Simulation summary

Task: estimate the r2SCAN result for LiBeN [#82].
Answer: atomic volume 7.1 Å³/atom
In experiments on LiBeN (P21/c), the volume is 8.58 Å³/atom (diffraction).

Q: What does r2SCAN+rVV10 give for ThWO₂N₂ [#80]?
A: The atomic volume is 13.6 Å³/atom.

Q: What does r2SCAN give for ThSnF₆ [#143]?
A: The atomic volume is 17.1 Å³/atom.

Task: estimate the r2SCAN result for MgSiF₆ [#148].
Answer: atomic volume 11.2 Å³/atom

Task: estimate the r2SCAN result for Chevrel-phase Mo₃S₄ (no spin).
Answer: atomic volume 19.3 Å³/atom
In the lab, Mo3S4 (R-3) shows a volume of 18.99 Å³/atom (diffraction).

Q: What does r2SCAN+rVV10 give for Cs6Cd2O5 [C2/m]?
A: The atomic volume is 26.8 Å³/atom.

Q: What does r2SCAN+U+rVV10 give for Cs₂NaCrF₅ [#139]?
A: The atomic volume is 18.0 Å³/atom.

Task: estimate the r2SCAN result for Li4MnO3 [Imm2].
Answer: atomic volume 9.6 Å³/atom

Q: What does r2SCAN give for CaCo2NiB2 [Cmmm]?
A: The atomic volume is 10.8 Å³/atom.

Task: estimate the r2SCAN result for ZnGeS₂ [#186].
Answer: atomic volume 20.7 Å³/atom

Q: What does r2SCAN+rVV10 give for Pb₃S₂Br₂ [#166]?
A: The atomic volume is 29.8 Å³/atom.

Q: What does r2SCAN+rVV10 give for Li₄Ag₂In [#12]?
A: The atomic volume is 17.0 Å³/atom.

Task: estimate the PBE result for Ba3Ge2N2 [P21/m].
Answer: atomic volume 26.4 Å³/atom
As measured, it has a volume of 25.83 Å³/atom (diffraction).

Task: estimate the r2SCAN result for NaGaH₂ [#62].
Answer: atomic volume 14.3 Å³/atom

Task: estimate the r2SCAN+rVV10 result for ScAl₃C₃ [#194].
Answer: atomic volume 11.5 Å³/atom
In experiments on it, the volume is 11.68 Å³/atom (diffraction).

Q: What does r2SCAN+U give for Rb₂VO(P₂O₇) [#62]?
A: The atomic volume is 16.5 Å³/atom.
As measured, Rb2VO(P2O7) (P212121) has a volume of 16.04 Å³/atom (diffraction).

Q: What does r2SCAN give for W₂Re₃B₂ [#15]?
A: The atomic volume is 12.4 Å³/atom.

Q: What does r2SCAN+U give for CoAsO₄ [#74]?
A: The atomic volume is 10.7 Å³/atom.

Task: estimate the r2SCAN result for ordered In₀.₅Al₁.₅Se₃ [#7].
Answer: atomic volume 26.5 Å³/atom

Q: What does r2SCAN give for LuHfFe3Co [R3m]?
A: The atomic volume is 14.9 Å³/atom.

Task: estimate the r2SCAN result for CsRbCaSi₄ [#11].
Answer: atomic volume 31.0 Å³/atom

Q: What does r2SCAN+rVV10 give for AgHgPd₂Te₂ [#99]?
A: The atomic volume is 21.2 Å³/atom.

Task: estimate the r2SCAN+U result for CrF₂ [#136].
Answer: atomic volume 13.9 Å³/atom
When CrF2 (P21/c) is measured, the volume is 12.96 Å³/atom (diffraction).

Task: estimate the r2SCAN result for KCo₂S₃ [#63].
Answer: atomic volume 22.1 Å³/atom

Q: What does r2SCAN give for AuVS2 [R3m]?
A: The atomic volume is 18.0 Å³/atom.
Experimentally, AuVS2 (P63/mmc) has a volume of 16.49 Å³/atom (diffraction).

Task: estimate the r2SCAN result for Ba₂LuCuO₄ [#123].
Answer: atomic volume 18.4 Å³/atom

Task: estimate the PBE result for TmAu3 [I4/mmm].
Answer: atomic volume 19.7 Å³/atom
When TmAu3 (Pmmn) is measured, the volume is 18.83 Å³/atom (diffraction).

Task: estimate the r2SCAN+U result for BeCo4O5 [I-4m2].
Answer: atomic volume 10.7 Å³/atom

Q: What does r2SCAN+U give for Mn₅Fe₂O₈ [#119]?
A: The atomic volume is 13.4 Å³/atom.

Q: What does PBE give for Ca₂MnN₃ [#15]?
A: The atomic volume is 18.9 Å³/atom.

Task: estimate the PBE result for rock-salt SrS [Fm-3m].
Answer: atomic volume 27.8 Å³/atom
In the lab, it shows a volume of 27.26 Å³/atom (diffraction).

Q: What does r2SCAN+rVV10 give for HgGa₂Te₄ [#64]?
A: The atomic volume is 32.8 Å³/atom.